DFT results

According to PET-MAD-S 1.6 (machine-learned potential), rock-salt tantalum(IV) carbide (+3% uniaxial deformation along [111], cell otherwise fixed) has a lowest Γ-point phonon frequency excluding acoustic modes (imaginary reported as negative) of 480.3 1/cm. At the SCAN+rVV10 level, HfSe$_{2}$ (hafnium(IV) selenide) (Pca2$_{1}$, #29) shows an E$_{form}$ of -1.29 eV/atom. At the PBEsol+SOC level, Cu3 Ta1 (Fm$\bar{3}$m, #225) shows a DOS within ~0.2 eV of E$_{F}$ of 0.382 states/eV per atom and a mean Fermi velocity ⟨v$_{F}$⟩ of 4.163 10⁵ m/s. According to PBEsol, N5 Nb4 V1 (P$\bar{6}$m2, #187) (remark: without LO-TO splitting) has a highest Γ-point phonon frequency of 628 1/cm. At the SevenNet-0 (machine-learned potential) level, Pd2 Pt1 (P$\bar{3}$m1, #164) (biaxially strained by +1% in the (0001) plane) shows a cell volume per atom of 15.7 Å³ per atom. According to HSE06, As2 Ba1 Ni2 (P$\bar{3}$m1, #164) has a DOS within ~0.2 eV of E$_{F}$ of 0.424 states/eV per atom. According to TPSS, C2 Nb4 S1 Se1 Te2 (Cm, #8) (remark: doubtful: it includes the strain energy of another functional's geometry) has an E$_{form}$ of -0.77 eV/atom. At the PET-MAD-S 1.6 (machine-learned potential) level, Li1 P1 Rh1 Sc1 (F$\bar{4}$3m, #216) shows a longitudinal acoustic velocity (polycrystalline average) of 5.753 km/s, an aggregate shear-wave velocity V$_{S}$ of 2.713 km/s and an elastic-constant Debye temperature T$_{D}$ of 376.8 K. At the HSE06 level, BeZnTe2 (P-4m2) (+0.8% uniaxial strain along [110]) shows a computed energy gap of 2.56 eV. At the r²SCAN level, In1 Ru3 Sc2 (Cmmm, #65) shows an electron-phonon resistivity at 300 K of 18.0 uOhm cm. According to r²SCAN, Li1 Ru1 Sb1 Zr1 (F$\bar{4}$3m, #216) has a hole conductivity effective mass (directional harmonic mean) of 0.644 mₑ. At the r²SCAN level, Mo1 Ru2 Si4 Ti1 (Pm, #6) (remark: doubtful) shows an electron-phonon resistivity at 300 K of 152.3 uOhm cm. According to SCAN, Be1 Cd1 Se4 Zn2 (P$\bar{4}$2m, #111) has a cell volume per atom of 22.4 Å³ per atom. According to r2SCAN+D3(BJ)-ATM, ZnHfO3 (R3c) has a lowest Γ-point phonon frequency excluding acoustic modes (imaginary reported as negative) of 84.64 1/cm, a mean electronic dielectric constant ε$_{∞}$ of 4.380, a long-wavelength refractive index n$_{∞}$ averaged over polarisation directions of 2.093 and a birefringence Δn (n$_{e}$ − n$_{o}$) of -0.032. At the r²SCAN level, Ir1 Ru3 (P$\bar{6}$m2, #187) shows a DOS within ~0.2 eV of E$_{F}$ of 0.738 states/eV per atom, a mean Fermi velocity ⟨v$_{F}$⟩ of 6.256 10⁵ m/s, an unscreened plasma energy averaged over polarisation directions of 8.049 eV, a Drude plasma frequency for light polarized in the basal plane of 8.418 eV, a ħω_p,c of 7.253 eV and a mean ρ$_{0}$ × λ over crystal directions of 5.312 10⁻¹⁶ Ω m². According to LAK, MgAg3B (P63/mmc) has a DOS within ~0.2 eV of E$_{F}$ of 0.146 states/eV per atom. According to r2SCAN+rVV10, H$_{2}$SO$_{4}$ (sulphuric acid) (C2/c, #15) (at p = 6 GPa) has a computed min. direct gap of 7.824 eV. At the HSE06 level, Al1 N2 Sc1 (P4mm, #99) shows a computed min. direct gap of 1.321 eV. According to PBEsol, Ge1 Si1 (R$\bar{3}$m, #166) (biaxially strained by +2% in the (11$\bar{2}$0) plane) (remark: doubtful: the gap is so narrow that the bands may be crossed or inverted) has a computed energy gap of 0.07 eV. Experiment gives Si0.5Ge0.5 (alloy, amorphous) an optical gap of 1.43 eV (film, hydrogenated a-Si,Ge:H, about 50 at.% Ge, magnetron sputtered, Tauc plot). At the PBEsol level, LiGaO$_{2}$ (lithium metagallate) (I$\bar{4}$2d, #122) shows a computed energy gap of 3.24 eV. As measured, LiGaO2 (Pna21) has a band gap of 5.6 eV (powder, optical band gap). According to HSE06, C1 Mo2 (P$\bar{3}$m1, #164) (biaxially strained by -0.75% in the (10$\bar{1}$0) plane) has a lowest Γ-point phonon frequency excluding acoustic modes (imaginary reported as negative) of 205.0 1/cm. At the r2SCAN+D3(BJ)-ATM level, Ir3 Li3 Si2 Sn1 Ti3 (Imm2, #44) shows a cell volume per atom of 13.8 Å³ per atom. According to HSE06, K2 S1 Sb1 Sc1 Te3 (Pm, #6) (-2.4% axial strain in the [001] direction) has a computed energy gap of 1.90 eV. At the TM level, O1 Ti1 Y1 (P4/nmm, #129) shows a computed energy gap of 0.00 eV. At the PBEsol level, Cu4 S3 Se3 Zr2 (Cm, #8) (biaxially strained by -3% in the (001) plane) (remark: doubtful: the gap is so narrow that the bands may be crossed or inverted) shows a computed energy gap of 0.06 eV. According to HSE06, Al1 As2 Ga1 In2 Sb2 (Pm, #6) ((001) biaxial strain, ε$_{∥}$ = +3%, ε$_{⊥}$ = 0) has a computed min. direct gap of 0.209 eV. According to rVV10, Hf2 S4 Se4 Ti1 Zr1 (C2/m, #12) has an E$_{form}$ of -1.43 eV/atom. At the WC level, Ag2 B1 O4 Sc1 (I$\bar{4}$, #82) shows an E$_{form}$ of -1.88 eV/atom. According to r2SCAN+D3(BJ), Nb1 Pt4 Ta3 (I4/mmm, #139) has a cell volume per atom of 15.9 Å³ per atom. At the r²SCAN level, Au1 Ga1 Hg2 S4 (I$\bar{4}$2m, #121) shows a lowest Γ-point phonon frequency excluding acoustic modes (imaginary reported as negative) of -30.57 1/cm. According to r²SCAN, Cs2 In1 Te2 Tl1 (Pm, #6) has a unit-cell edge length a of 6.600 angstrom, a unit cell dimension b of 4.910 angstrom, a length of lattice vector c of 16.96 angstrom, a ρ of 5.075 g/cm3, an average nearest-neighbor distance of 3.344 angstrom and an angle between the a and c axes of the conventional cell of 90.07 degrees. According to HSE06, Mn2GaC (P63/mmc) (on the lattice of Mo2GaC) has a computed energy gap of 0.00 eV.